DFT results

ordered Mo3Ga0.5Al0.5 (space group Pm-3)
functional: PET-OMat-S (machine-learned potential)
volume: 15.3 Å³/atom

cubic magnesium stannide
functional: vdW-DF2
remark: doubtful
density of states within about 0.2 eV of the Fermi level: 0.127 states/eV per atom

AlSb2PTe5 (space group P3m1)
functional: LDA
density of states within about 0.4 eV of the Fermi level: 0.372 states/eV per atom

cubic titania (space group Fm-3m)
functional: vdW-DF-C09
volume: 9.2 Å³/atom
experimental value: TiO2 (P42/mnm): volume = 10.38 Å³/atom (diffraction)

hcp Ir (space group P63/mmc), +3% biaxial strain in the (11-20) plane
functional: MEAM (force field)
energy relative to the unstrained cell: 56.94 meV/atom
mean in-plane stress, positive in tension: 20.43 GPa

ordered W0.5Mo0.5S0.5Te1.5 (space group P3m1)
functional: LDA
calculated band gap: 0.30 eV

TiSi2 (space group Cmcm), on the lattice of HfSi2
functional: PBE
density of states within about 0.2 eV of the Fermi level: 0.317 states/eV per atom
Drude plasma energy (mean over directions): 2.833 eV
resistivity times mean free path, ρλ (mean over directions): 26.09 10⁻¹⁶ Ω m²
experimental value: unstrained TiSi2 (Fddd): plasma energy = 4.2 eV (optical)

AgSnF6 (space group P-1), -3% biaxial strain in the (001) plane
functional: SevenNet-l3i5 (machine-learned potential)
remark: doubtful: it relaxed to a cell whose proportions differ from the given one's by over 8%
volume: 15.8 Å³/atom
experimental value: unstrained AgSnF6 (P-1): volume = 14.73 Å³/atom (diffraction)

CaZrPd4Bi2 (space group R-3m)
functional: WC
density of states within about 0.2 eV of the Fermi level: 0.253 states/eV per atom

ordered In0.75Ga0.25Se0.75S0.25 (space group P3m1), +1.6% biaxial strain in the (0001) plane
functional: PET-OMAD-S+D3(BJ) (machine-learned potential)
lowest optical phonon at the zone centre (negative if imaginary): 22.91 cm⁻¹

orthorhombic magnesium silicon nitride
functional: PBEsol
longest distance from Si to its first shell of neighbours: 1.763 Å

Co4Al3Si (space group R3), -0.8% biaxial strain in the (0001) plane
functional: r²SCAN
calculated band gap: 0.00 eV

monoclinic indium monoselenide
functional: PBE+D3(BJ)
volume: 25.9 Å³/atom

ordered Co2Si0.75Ge0.25 (space group Pm), -2% uniaxial strain along [010]
functional: PBEsol
lattice constant a: 4.869 Å
lattice constant b: 3.618 Å
lattice constant c: 7.078 Å
density: 8.369 g/cm³
mean distance to the nearest neighbour: 2.280 Å
shortest distance from Ge to its first shell of neighbours: 2.302 Å

Ga2S2Se (space group Imm2), +2.4% biaxial strain in the (100) plane
functional: PBE
calculated band gap: 0.42 eV

L12 LaPb3
functional: PBE
remark: without LO-TO splitting
highest zone-center phonon frequency: 110 cm-1

Cd4Se3Te (space group P3m1)
functional: PET-OMat-S+D3(BJ) (machine-learned potential)
remark: without LO-TO splitting
highest zone-center phonon frequency: 193 cm-1

HfTiO4 (space group P21/m), +1.2% biaxial strain in the (010) plane
functional: PBE
mean electron effective mass: 1.47 m_e

ordered Ta0.5Nb0.5HfC2 (space group Pmmm)
functional: PBE+rVV10L
density of states within about 0.2 eV of the Fermi level: 0.395 states/eV per atom

Ru2HgSi (space group P4/mmm), +2.4% uniaxial strain along [110], other dimensions held
functional: PET-MAD-S 1.6 (machine-learned potential)
energy relative to the unstrained cell: 7.411 meV/atom
uniaxial stress, positive in tension: 6.477 GPa

Ir11Ni (space group P-6m2)
functional: r²SCAN
density of states within about 0.4 eV of the Fermi level: 1.202 states/eV per atom

SnSSe, sheet
functional: PET-OMat-S (machine-learned potential)
mean in-plane Young's modulus of the sheet: 56.82 N/m

RbPbI2Br (space group Pmmm), at 4 GPa
functional: LDA
hole mass (harmonic mean over directions): 0.221 m_e

ordered AlP0.5As0.25Sb0.25 (space group Pmm2)
functional: GFN1-xTB (tight binding)
lowest optical phonon at the zone centre (negative if imaginary): 37.92 cm⁻¹